How well do first-principles methods describe TlHP2O7 (P21/c)?

Volume. Experiment gives 12.65 Å³/atom (295 K, diffraction). Calculations give 12.65 Å³/atom with r²SCAN+rVV10 and 12.92 Å³/atom with r2SCAN.